First-principles data

Q: What does HSE12s give for BaMoSe3 [P63/mmc]?
A: The calculated electronic band gap is 0.00 eV.

Q: What does r2SCANh+SOC give for PbS2 [P21/c]?
A: The calculated electronic band gap is 1.48 eV.

Q: What does optB88-vdW give for AlZn2SbO6 [R3]?
A: The calculated electronic band gap is 1.63 eV.

Q: What does MS0 give for CoPd7Si2 [I4/mmm]?
A: The calculated electronic band gap is 0.00 eV.

Q: What does HSE06 hybrid DFT give for Si4Ge3Sn [Cmm2]?
A: The calculated electronic band gap is 0.63 eV.

Q: What does HSE06 hybrid DFT give for Cd5Zn2Se3Te4 [Imm2]?
A: The calculated electronic band gap is 0.00 eV.

Q: What does r2SCAN+rVV10 give for Cs3SO4H [P-43m]?
A: The calculated electronic band gap is 2.91 eV.

Q: What does AM05 give for MnCo3Al2 [P-3m1] (+1.5% uniaxial strain along [0001])?
A: The calculated electronic band gap is 0.00 eV.

Task: estimate the HSEsol result for Pd5PbAs [P4/mmm].
Answer: calculated electronic band gap 0.00 eV

Q: What does HSE06 hybrid DFT give for LaCuO3 [Ama2]?
A: The calculated electronic band gap is 2.38 eV.

Q: What does HSE06 hybrid DFT give for UIrGa5 [P4/mmm] (uniaxial strain ε = +0.5% along [100])?
A: The calculated electronic band gap is 0.00 eV.

Task: estimate the BLYP result for MnZn2InN [P4/mmm].
Answer: calculated electronic band gap 0.00 eV

Q: What does B3PW91 give for TlFeF6 [R-3]?
A: The calculated electronic band gap is 4.13 eV.

Q: What does vdW-DF-cx give for YZrSbO6 [P312]?
A: The calculated electronic band gap is 3.22 eV.

Task: estimate the r2SCAN meta-GGA result for wurtzite-stannite MgCu2SiS4.
Answer: calculated electronic band gap 2.25 eV
Measurements on it find an optical gap of 3.2 eV (at an unstated temperature, by diffuse reflectance).

Q: What does r2SCAN+D3(BJ) give for HfVSnS6 [Cm] (remark: doubtful: the gap is so narrow that the bands may be crossed or inverted)?
A: The calculated electronic band gap is 0.13 eV.